Computed values

At the HSE06 hybrid DFT level, HgBe4Se2Te3 (R3m, No. 160) shows a density of 5.748 g/cm3, a mean NN distance of 2.391 Å, a lattice parameter along the a axis of 3.958 Å, a lattice parameter c of 49.65 Å and a mean bond length between the Be site and its 4 nearest neighbours of 2.395 Å.
According to DFT (PBEsol), Ru (Pm-3n) has a computed electronic band gap of 0.0 eV. Experiment gives Ru (phase not stated) a band gap of 0 eV (a metal, no gap).
According to vdW-DF-cx, LaNa2BiS4 (P2/m) (on the lattice of LaAg2BiS4) has a computed E_g^dir of 2.101 eV.
At the DFT (PBEsol) level, CrTi2HfC2N2 (Cm) (Cm order with 42% unlike pairs) shows an atomic volume of 10 Å3/atom.
According to HISS+SOC, TiPt3Ag2 (Cmmm, No. 65) has a computed electronic band gap of 0.0 eV.
According to DFT (PBEsol), AgCd (Pm-3m) (+1.5% biaxial strain in the (001) plane) (remark: doubtful) has an energy relative to the unstrained structure of 1.435 meV/atom.
At the r2SCAN meta-GGA level, CrWB8 (Pmn2_1, No. 31) (at 4 GPa) shows a mean density of states in a window of roughly ±0.4 eV centred on E_F of 0.106 states/eV per atom.
At the HSE06 hybrid DFT level, ZrVS2 (Pmma, No. 51) shows a maximum atom-resolved spin moment of 2.297 μ_B.
At the EAM (force field) level, CoAgCu3 (R3m, No. 160) (under biaxial strain of -2% in the (0001) plane) shows an atomic volume of 13 Å3/atom.
At the r2SCAN meta-GGA level, TaSi5C6 (P-4m2, No. 115) shows a compression modulus of 220 GPa.
At the r2SCAN meta-GGA level, La2Ni3ZnSb4 (P-4m2, No. 115) (uniaxial strain ∥ [110]: -1%) (remark: doubtful: the average over energy may be far from the value at the Fermi level itself, and can even change the other way) shows a mean density of states in a window of roughly ±0.2 eV centred on E_F of 0.362 states/eV per atom.
According to rVV10, C22H12N2O2S (P-1, No. 2) (at 1 GPa) has an atomic volume of 9 Å3/atom. When C22H12N2O2S (P-1) at ambient pressure is measured, the volume is 10.21 Å³/atom (173 K, diffraction).
At the DFT (PBEsol) level, CuC4N6 (P4_2/mnm, No. 136) (lattice fixed to that of MnC4N6) shows a compression modulus of 16 GPa.
At the DFT (PBEsol) level, RbGeO (I4/mmm, No. 139) (at 2 GPa) shows an atomic volume of 24 Å3/atom.
At the PBEsol+DMFT level, TiCo4Ni3 (I4/mmm, No. 139) (at 9 GPa) shows a largest local d moment surviving at long times in the paramagnet of 0.672 μ_B, a maximum short-time (τ = 0) d-shell moment of 1.612 μ_B and a m*/m_band of 2.094.
According to PBEsol+DMFT, TaMnIrNi (Pmmm, No. 47) has a largest local d moment surviving at long times in the paramagnet of 1.690 μ_B, a maximum short-time (τ = 0) d-shell moment of 2.492 μ_B and a m*/m_band of 3.153.
According to DFT (PBEsol), Mo (Im-3m, No. 229) (under biaxial strain of -1.5% in the (111) plane) has a mean density of states in a window of roughly ±0.2 eV centred on E_F of 0.611 states/eV per atom, an average band velocity magnitude at E_F of 8.142 10⁵ m/s, an energy relative to the unstrained structure of 9.686 meV/atom and a half-trace of the in-plane stress tensor (compression negative) of -6.233 GPa.
At the PET-OMat-S (machine-learned potential) level, Pb4MgS3Se2 (I4mm, No. 107) shows a formation energy of -0.7 eV/atom.
At the AM05 level, fcc Pd (under biaxial strain of +1.5% in the (111) plane) shows a mean density of states in a window of roughly ±0.2 eV centred on E_F of 2.215 states/eV per atom, an average band velocity magnitude at E_F of 2.964 10⁵ m/s, an energy relative to the unstrained structure of 5.727 meV/atom and a half-trace of the in-plane stress tensor (compression negative) of 4.200 GPa.
At the LAK level, Be2Hf (P6/mmm, No. 191) (uniaxial strain ∥ [11-20]: +2.25%) shows a mean density of states in a window of roughly ±0.2 eV centred on E_F of 0.462 states/eV per atom, an average band velocity magnitude at E_F of 5.965 10⁵ m/s, an energy relative to the unstrained structure of 4.962 meV/atom and a σ (uniaxial, tension positive) of 5.328 GPa.
According to MVS, Mn2Pt5Co (P3m1, No. 156) has a total magnetic moment per atom of 1.5 μ_B/atom.
At the rVV10 level, C8H6Te2 (P2_1/c, No. 14) (at 1.5 GPa) (remark: doubtful) shows a directional harmonic mean hole mass ⟨1/m_h*⟩⁻¹ of 0.771 m_0.
According to HSE06 hybrid DFT, MgCdIn4Se8 (R3m) (remark: doubtful: it includes the strain energy of another functional's geometry) has a formation energy of -0.7 eV/atom.
According to r2SCAN+D3(BJ), C32H22Br2O2 (P-1, No. 2) (at 2 GPa) (remark: doubtful: two programs disagree under rVV10) has an effective mass of electrons of 3.87 m_0.
According to rev-vdW-DF2, PS3F (Pc) (+3.6% biaxial strain in the (100) plane) has a computed E_g^dir of 1.995 eV.
At the r2SCAN+rVV10 level, C18H4F4N4S4 (P-1, No. 2) (at 2 GPa) shows a directional harmonic mean hole mass ⟨1/m_h*⟩⁻¹ of 1.338 m_0.
At the HSE06+D3(BJ) level, NbW3Se7Te (P3m1) (-3% uniaxial strain along [1-100]) shows an atomic volume of 19 Å3/atom.
At the PET-OMat-S (machine-learned potential) level, Ag7Cu2Sn3 (P3m1, No. 156) shows an atomic volume of 19 Å3/atom.
At the r2SCAN+rVV10 level, GeBi2Te4 (R-3m, No. 166) (under biaxial strain of -1% in the (10-10) plane) shows a lattice parameter along the a axis of 4.341 Å, a lattice parameter c of 41.64 Å, a density of 7.400 g/cm3, a mean NN distance of 3.016 Å, a minimum first-shell distance around Ge of 2.984 Å and a maximum first-shell Ge–neighbour separation r_max of 2.996 Å. Measurements on unstrained GeBi2Te4 (hexagonal, R-3m) find a = 4.324, c = 41.38 Å. Measurements on unstrained GeBi2Te4 (trigonal, R-3m) find a density of 7.512 g/cm³ (calculated from X-ray cell).
According to EAM (force field), TiNi5Cu10 (Cmmm, No. 65) has a compression modulus of 118 GPa.
According to DFT (PBEsol), Fe3GaSn2 (P6/mmm) (remark: not the ground state) has a compression modulus of 135 GPa.
According to r2SCAN+D3(BJ), Bi2TeI (R-3m) (-0.8% biaxial strain in the (0001) plane) has a lattice parameter along the a axis of 4.346 Å, a lattice parameter c of 55.83 Å, a density of 7.336 g/cm3, a mean NN distance of 3.092 Å, a minimum first-shell distance around I of 3.271 Å and a maximum first-shell I–neighbour separation r_max of 3.271 Å. When unstrained Bi2TeI (R-3m) is measured, a = 4.38 Å (XRD).